Computed values

La4As2TeS (Imma); HISS; computed bandgap energy 0.00 eV
Ta$_5$Pt (C2/m, No. 12), (110) surface plane, 6.3 Å thick film; HSE06; computed bandgap energy 0.00 eV
Hf$_2$CoAu (P2$_1$/m, No. 11), (010) surface plane, 6.2 Å thick film; HSEsol; computed bandgap energy 0.00 eV
Ti$_2$Cu$_3$Si (P6$_3$/mmc, No. 194), (10-10) surface plane, 8.4 Å thick film; HSEsol; computed bandgap energy 0.00 eV
Sr2ZnO3 (C2/c), (001) surface, 5.9 Å film; optB88-vdW; computed bandgap energy 1.80 eV
AuInO2 (R-3m); HSE06; computed bandgap energy 1.05 eV
Pd$_8$Al, (001)-cut slab, around 8 angstroms thick, outermost aluminum swapped out for gallium; PBEsol; computed bandgap energy 0.00 eV
Au2Pd3Sn2 (C2/m), (100) surface, 9.0 Å film; r²SCAN+SOC; computed bandgap energy 0.00 eV
Pb$_4$SnS$_5$ (I4/m, No. 87), (100) surface plane, 4.6 Å thick film; LDA; computed bandgap energy 0.24 eV [observed: bulk Pb0.8Sn0.2S (alloy, Pnma): band gap = 1.22 eV (295 K, diffuse reflectance)]
VS3 (P-1); HSE06+D3(BJ); computed bandgap energy 1.00 eV
Zr3TiRh4 (P4/mmm), (110) surface, 8.8 Å film; HSE06; computed bandgap energy 0.00 eV
CaIrPtSi2 (P4/nmm), (100) surface, 6.1 Å film; HSE06; computed bandgap energy 0.00 eV
YAsSe (Pnma, No. 62), (010) surface plane, 3.9 Å thick film; vdW-DF; computed bandgap energy 0.26 eV
MnCoAlB$_2$ (Amm2, No. 38), (010) surface plane, 7.2 Å thick film; HSEsol; computed bandgap energy 0.00 eV
ordered W$_{0.5}$Mo$_{0.5}$Ge$_2$ (P4/mmm, No. 123), (110) surface plane, 11.7 Å thick film; HSE06; computed bandgap energy 0.00 eV
KLiTlSb (R3m, No. 160), (11-20) surface plane, 9.4 Å thick film; r2SCAN; computed bandgap energy 0.61 eV
CrRu$_3$ (P-6m2, No. 187), (11-20) surface plane, 5.3 Å thick film; HSE06; computed bandgap energy 0.00 eV
SrMgSn (Pnma), (001) surface, 17.5 Å film; HSEsol; computed bandgap energy 0.31 eV
ordered Mg$_{0.5}$Zn$_{0.5}$S$_{0.5}$Se$_{0.5}$ (Pm, No. 6); evGW@r²SCAN; computed bandgap energy 4.04 eV
YbRu$_2$Si$_2$, (100)-cut slab, around 8 angstroms thick, outermost ruthenium swapped out for gold; HSEsol; computed bandgap energy 0.00 eV
KCa$_2$BiO$_5$ (Immm, No. 71); DD-RSH-CAM; computed bandgap energy 4.66 eV
magnesium thioaluminate (I-42m, No. 121); HSE06; computed bandgap energy 4.07 eV [observed: MgAl2S4 (Pnma): optical gap = 4.33 eV (at 13 K, by optical absorption, on a single crystal)]
MgZrSb (I4/mmm, No. 139); HSE12s+SOC; computed bandgap energy 0.00 eV
AlB2-type yttrium diboride, (10-11) surface plane, 15.9 Å thick film; HSE12; computed bandgap energy 0.00 eV [observed: bulk YB2 (P6/mmm): band gap = 0 eV (metallic, no gap)]
Pt$_4$CuGa (C2/m, No. 12), (110) surface plane, 10.8 Å thick film; HSE06; computed bandgap energy 0.00 eV
Ga$_4$N$_3$As (Cm, No. 8), (010) surface plane, 6.7 Å thick film; PBEsol; computed bandgap energy 1.00 eV
BaAuSn (Imm2, No. 44), (100) surface plane, 9.9 Å thick film; r2SCAN; computed bandgap energy 0.00 eV
U$_2$Fe$_2$Sn (P4/mbm, No. 127); HISS; computed bandgap energy 0.00 eV
ScHf$_5$C$_6$, (010)-cut slab, slab thickness ca. 10 Å, Miller indices {110} referred to the underlying cubic lattice; HSE06; computed bandgap energy 0.00 eV
SrGeF, (11-20)-cut slab, ≈8-Å-thick layer with the outermost Ge substituted by Si, indices in the ordered crystal's lattice basis; HSEsol; computed bandgap energy 0.65 eV
Sr$_2$AsI, (11-20)-cut slab, ca. 9 Å thick, in the ordered crystal's own setting; HSE06; computed bandgap energy 1.71 eV
Ta5Mo2, (0001) film, about 13 Å thick ({111} on the underlying cubic axes), with V for the outermost Ta; HSE06; computed bandgap energy 0.00 eV